Simulation summary

Within DFT-HSE06, LiInSe2 (Pna21) is found to have a magnetic moment per atom of 0.00 μB/atom. Within HSE06 with spin-orbit coupling, MgCd2S3 (magnesium cadmium sulfide) (Cmc2_1) is found to have a calculated Eg of 2.96 eV. Within r2SCAN+rVV10, cesium europium trichloride (Pnma) is found to have a magnetic moment per atom of 1.40 μB/atom. BaPbTeO6 (P6322) was studied in DFT-HSE06, where its calculated minimum direct energy gap equals 3.48 eV. barium uranate(IV) (Pm-3m) was studied in DFT-r2SCAN, where its mass per unit volume equals 7.95 g/cc, its decomposition energy (negative if stable) equals 50 meV atom⁻¹ and its crystal binding energy relative to isolated atoms equals 6.57 eV atom⁻¹. In experiments on it, the density is 8.25 g/cm³ (cubic perovskite). Within DFT-r2SCAN, Gd3Ag2AuAl3 intermetallic (P-62m) is found to have a site magnetic moment (max.) of 7.20 μB, a volume magnetization μ0M of 1.38 T, a magnitude of the spin polarisation of the Fermi-level density of states of 11 % and an energy by which FM order is favored over the best competing order of 12 meV per magnetic atom. Within r2SCAN+U, LiCoSO3F3 (P-1) (element: Li) is found to have a calculated Eg of the Li-free host of 1.80 eV. Within DFT-r2SCAN, Mn4Ni4SnAs3 (manganese nickel tin arsenide) (P-43m) is found to have a mean atomic volume of 15.2 Å^3/atom. Within DFT-r2SCAN, SrSiF6 (Cmc21) is found to have an E_form of -3.79 eV atom⁻¹. Within DFT-r2SCAN, K2Ce(PO4)2 (I4_1/amd) is found to have a calculated minimum direct energy gap of 1.81 eV. Measurements on K2Ce(PO4)2 (P21/c) find a band gap of 2.46 eV (optical absorption). Rb3Lu3Te2S4 (P-3m1) was studied in r2SCAN+rVV10, where its mean atomic volume equals 28.7 Å^3/atom. Sr2ReO5 (C2/m) was studied in DFT-r2SCAN, where its mean atomic volume equals 13.4 Å^3/atom. Within DFT-r2SCAN, Fe2Ga2SiN5 (C2) is found to have a site magnetic moment (max.) of 3.20 μB, a volume magnetization μ0M of 0.00 T, a magnitude of the spin polarisation of the Fermi-level density of states of 0.0 % and an energy by which FM order is favored over the best competing order of -195 meV per magnetic atom. Within DFT-r2SCAN, TaMnB3 (tantalum manganese boride) (Cmcm) is found to have a mean atomic volume of 8.9 Å^3/atom. L21 Co2TiAl was studied in PBEsol+DMFT at 600 K with a fixed double counting, paramagnetic, where its PM-state E_gap (DMFT) equals 0.0 eV, its m*/m_DFT from DMFT equals 1.7, its γ_DMFT per f.u. equals 19.5 mJ/(mol K²), its maximum root-mean-square z component of the instantaneous local moment in DMFT equals 1.58 μB and its maximum persistent local magnetic moment along one axis in the paramagnetic state (DMFT) equals 0.4 μB. rubidium tribromide (Pnma) (start: HSE06) was studied in GW (G0W0 from HSE06), where its calculated Eg equals 4.80 eV.